First-principles data

1. SiGe7 [P-4m2], -3% uniaxial strain along [110]: GFN1-xTB (tight binding) (remark: without LO-TO splitting) top zone-centre optical mode 319 cm^-1
2. AlCl6Cs2K [No. 225]: r2SCAN (remark: without LO-TO splitting) top zone-centre optical mode 337 cm^-1
3. Sn2As2Te5 [P-3m1], +2% biaxial strain in the (0001) plane, other dimensions held: rVV10 (remark: without LO-TO splitting) top zone-centre optical mode 156 cm^-1
4. InY2Zn [No. 123], +2.4% [001] uniaxial strain: MACE-MPA-0 (machine-learned potential) (remark: without LO-TO splitting) top zone-centre optical mode 130 cm^-1
5. SrZn5 [No. 191]: PET-OMat-S (machine-learned potential) (remark: without LO-TO splitting) top zone-centre optical mode 193 cm^-1
6. GaHf3Ni2 [No. 123]: PET-OMat-S (machine-learned potential) (remark: without LO-TO splitting) top zone-centre optical mode 186 cm^-1
7. Co7Rh [No. 225], in the RhCu7 lattice: r2SCAN (remark: without LO-TO splitting) top zone-centre optical mode 266 cm^-1
8. low quartz (O2Si), +2.25% shear deformation between [1-100] and [0001]: HSE06 (remark: without LO-TO splitting) top zone-centre optical mode 1188 cm^-1; vs experiment: unstrained O2Si (P3221): highest zone-centre phonon = 1157 cm⁻¹ (1.5 K, infrared reflectivity fit)
9. BaB2ZrO6 [R-3]: PBEsol (remark: without LO-TO splitting) top zone-centre optical mode 1240 cm^-1
10. MnRhSiTi [No. 216]: optB88-vdW (remark: without LO-TO splitting) top zone-centre optical mode 293 cm^-1
11. IrPt [Pmma]: MACE-MPA-0 (machine-learned potential) (remark: without LO-TO splitting) top zone-centre optical mode 166 cm^-1
12. Ag3Zr [No. 194]: HSE06 (remark: without LO-TO splitting) top zone-centre optical mode 172 cm^-1
13. C2N2S2Zn [No. 14]: r2SCAN+D3(BJ) (remark: without LO-TO splitting) top zone-centre optical mode 2167 cm^-1
14. Au4Ti [No. 87], +2.4% equibiaxial strain in (110): EAM (force field) (remark: without LO-TO splitting) top zone-centre optical mode 192 cm^-1
15. HfMo2S8W [No. 187]: r2SCAN+D3(BJ) (remark: without LO-TO splitting) top zone-centre optical mode 458 cm^-1
16. RhV [No. 65], -0.8% [001] uniaxial strain: HSE06 (remark: without LO-TO splitting) top zone-centre optical mode 367 cm^-1